Calculated properties

Within DFT (PBE), orthorhombic BaTiO₂S in Pmm2 (-0.8% isotropic strain within the (010) plane) is found to have a mean atomic volume of 18.0 Å3/atom. Within DFT (PBE), a sheet of Ge4S2SeTe is found to have a calculated electronic band gap of 1.18 eV. Within PET-OMat-S (machine-learned potential), γ-P₃N₅ in Imm2 (under biaxial strain of +2.4% in the (001) plane, other dimensions fixed) is found to have a strain energy of 18.61 meV per atom and a mean in-plane stress (negative in compression) of 12.04 GPa. When unstrained ZnSe (F-43m) is measured, the volume is 22.55 Å³/atom (diffraction). Within RPBE+D3, zinc-blende ZnSe in F-43m (+1% biaxial strain in the (001) plane) is found to have a mean atomic volume of 23.0 Å3/atom. Within DFT (PBEsol), trigonal Zn₃S₂Se in P3m1 is found to have a mean atomic volume of 20.3 Å3/atom. Within rev-vdW-DF2, hexagonal B₂NP in P6̄m2 (lattice fixed to that of B₂NAs) is found to have a mean nearest-neighbour distance of 1.757 Å and a P-site bond length averaged over the 3 nearest neighbours of 1.757 Å. Experimentally, KHSO4 (Pbca) has a volume of 13.95 Å³/atom (diffraction). Within MACE-MPA-0 (machine-learned potential), monoclinic KHSO₄ in P2₁/c is found to have a mean atomic volume of 15.6 Å3/atom. Within DFT (PBEsol), cubic Ca₃AsF₃ in Pm3̄m is found to have a Hill-averaged Poisson ratio of 0.220, a polycrystalline longitudinal elastic wave velocity v_l of 5.717 km s⁻¹, a transverse wave speed c_T in a polycrystalline solid of 3.427 km s⁻¹ and a Debye temperature from elastic constants of 405.5 K. Within LAK, Ge2Si9C in P3m1 (+1.6% biaxial strain in the (0001) plane, other dimensions held) is found to have a DOS near E_F (about ±0.4 eV) of 0.043 states/eV per atom. hexagonal ordered InGa₀.₅Al₀.₅O₃ in P6̄m2 (+1.6% [0001] uniaxial strain, lateral dimensions fixed) was studied in HSE06@PBE, where its calculated lowest direct band-gap energy E_dir equals 3.306 eV. Pb2NiNb2O8 in P21/m was studied in PBE+U, where its heat of formation equals -2.25 eV/atom. HfTa2C3 in C2/m (-1.5% uniaxial strain along [010]) was studied in DFT (PBEsol), where its DOS near E_F (about ±0.4 eV) equals 0.274 states/eV per atom. Within DFT-LDA, rhombohedral ordered AlTe₀.₂₅Se₀.₅S₀.₂₅ in R3m is found to have a bulk elastic modulus of 31 GPa. Within LAK, tetragonal Sr₂Fe₂OS₂F₂ in I4/mmm (NM calculation) is found to have a DOS near E_F (about ±0.2 eV) of 0.322 states/eV per atom. An isolated sheet of NbSSe (uniaxial strain of +4.5% in the sheet plane, transverse to the shortest primitive vector, no Poisson relaxation) was studied in DFT (PBE), where its DOS near E_F (about ±0.2 eV) equals 0.945 states/eV per atom, its strain energy equals 20.06 meV per atom and its σ_2D (uniaxial, tensile positive) equals 3.953 N/m. orthorhombic Ag-Cu-Sn compound Ag₁₁CuSn₄ in Amm2 (+1.6% isotropic strain within the (001) plane) was studied in DFT (PBEsol), where its mean atomic volume equals 18.2 Å3/atom. tetragonal Ca₂TiGeN₄ in I4̄ (-1% isotropic strain within the (001) plane) was studied in DFT (PBEsol), where its calculated electronic band gap equals 2.83 eV. AuAgMg2 in P4/mmm was studied in DFT (PBEsol), where its heat of formation equals -0.43 eV/atom. In experiments on unstrained SnO2 (rutile, P42/mnm), the electron mass is 0.24 m_e. rutile SnO₂ (+0.5% isotropic strain within the (001) plane) was studied in DFT (PBE), where its average electron effective mass equals 0.16 m_e. Measurements on ZnMn2O4 (I41/amd) find a formation enthalpy of -1337 kJ/mol (hetaerolite, 298.15 K). hetaerolite (ZnMn₂O₄) was studied in DFT (PBEsol), where its heat of formation equals -1.65 eV/atom. Within optB88-vdW, monoclinic Nb₃MoSi₈ (niobium molybdenum silicide) in P2/m (lattice fixed to that of W₃MoSi₈) is found to have a DOS near E_F (about ±0.4 eV) of 0.302 states/eV per atom. Within r2SCAN meta-GGA, cubic TaNiSi (tantalum nickel silicide) in F4̄3m is found to have a lowest optical phonon frequency at Γ (imaginary shown as negative) of 237.5 cm^-1. Experiment gives HgTe (F-43m) at ambient pressure a band gap of 0 eV (a semimetal, at an unstated temperature). HgTe in P3221 (at 2 GPa) was studied in GW (G₀W₀@PBE), where its calculated electronic band gap equals 0.80 eV. fcc Pd (-2% isotropic strain within the (110) plane) was studied in DFT (PBE), where its DOS near E_F (about ±0.2 eV) equals 2.152 states/eV per atom, its Fermi-surface average of v_F equals 2.877 10⁵ m/s and its mean in-plane stress (negative in compression) equals -4.418 GPa. monoclinic Pb₅SnS₄Se₂ in C2/m (ε_[010] = -3%, uniaxial) was studied in DFT (PBE), where its a-axis lattice constant equals 22.38 Å, its cell length b equals 4.153 Å, its unit-cell parameter c equals 7.463 Å, its theoretical density equals 7.280 g/cm3, its mean nearest-neighbour distance equals 2.987 Å and its shortest Pb nearest-neighbour distance equals 2.980 Å. Within EAM (force field), tetragonal Fe-Au compound FeAu₇ in I4/mmm is found to have a bulk elastic modulus of 178 GPa. Within PET-OMAD-S (machine-learned potential), trigonal PdPtTe₂ (palladium platinum telluride) in P3̄m1 (ε_[11̄00] = +2.4%, uniaxial) is found to have a strain energy of 2.088 meV per atom and a longitudinal stress in uniaxial tension (+) or compression (−) of 1.444 GPa. Measurements on NaTiS2 (R-3m) find a volume of 17.87 Å³/atom (diffraction). rhombohedral NaTiS₂ (sodium titanium sulfide) in R3̄m was studied in DFT (PBEsol), where its mean atomic volume equals 17.5 Å3/atom. Within DFT (PBE), a sheet of SnPtS2Se2 is found to have a conduction band minimum below the vacuum level of 4.75 eV. monoclinic CsH₂PO₄ in P2₁ (-0.8% isotropic strain within the (001) plane) was studied in DFT (PBEsol), where its strain energy equals 0.605 meV per atom and its mean in-plane stress (negative in compression) equals -0.586 GPa. Within DFT (PBE), hexagonal MnS (manganese sulfide) in P6₃/mmc (remark: doubtful) is found to have a DOS near E_F (about ±0.2 eV) of 0.068 states/eV per atom. tetragonal TiVC₂ (titanium vanadium carbide) in P4/mmm was studied in DFT (PBE), where its DOS near E_F (about ±0.2 eV) equals 0.437 states/eV per atom, its Fermi-surface average of v_F equals 4.211 10⁵ m/s, its Hill-averaged shear modulus G_H equals 199.8 GPa, its VRH Young's modulus equals 482.8 GPa, its C11 equals 531.5 GPa and its C12 equals 166.4 GPa.